DFT results

We ran rev-vdW-DF2 on BiAsSe<sub>2</sub>S [R3m] and found that its ΔE<sub>f</sub> is -0.24 eV atom⁻¹.
When 4H-GaN [P63mc] is calculated with DFT-HSE06, the volume is 11.4 Å^3/atom.
When Ti<sub>2</sub>Ni<sub>3</sub>Li<sub>4</sub>O<sub>9</sub> [C2/m] is calculated with DFT-r2SCAN, the bulk modulus K is 161 GPa.
We ran DFT-r2SCAN on ZnMg<sub>2</sub>N<sub>2</sub> [Ibca] and found that its volume is 11.9 Å^3/atom.
We ran DFT-r2SCAN on a Ti<sub>5</sub>Zr<sub>3</sub>Bi<sub>8</sub>O<sub>28</sub>(-112) slab [P1] and found that its γ<sub>surf</sub> is 0.78 J m⁻².
We ran r2SCAN+rVV10 on 2H-SnS2 [P-3m1] and found that its net magnetization is 0.00 μ_B/atom.
We ran DFT-r2SCAN on the (11-20) surface of w-BN [P63mc] and found that its γ<sub>surf</sub> is 2.39 J m⁻².
When ZrGe<sub>2</sub> [Cmcm] is calculated with DFT-r2SCAN, the volume is 18.3 Å^3/atom. When it is measured, the volume is 17.78 Å³/atom (diffraction).
We ran DFT-r2SCAN on a sillenite Bi<sub>12</sub>SiO<sub>20</sub>(301) slab and found that its γ<sub>surf</sub> is 0.58 J m⁻².
When CoPTe [P213] is calculated with DFT-HSE06, the calculated smallest direct band-gap energy E<sub>g</sub>,dir is 1.40 eV.
When Bi<sub>2</sub>PtCs<sub>6</sub> [R-3m] is calculated with DFT-r2SCAN, the crystal density is 5.45 g cm⁻³, the E<sub>compound</sub> − E<sub>competing</sub> phases is 84 meV/atom, the E<sub>coh</sub> per atom is 1.97 eV atom⁻¹ and the electronic density of states at the Fermi level N(E<sub>F</sub>) is 0.17 per eV per atom.
We ran DFT-r2SCAN on the (001) surface of alpha-SnO [P4/nmm] and found that its γ<sub>surf</sub> is 0.11 J m⁻².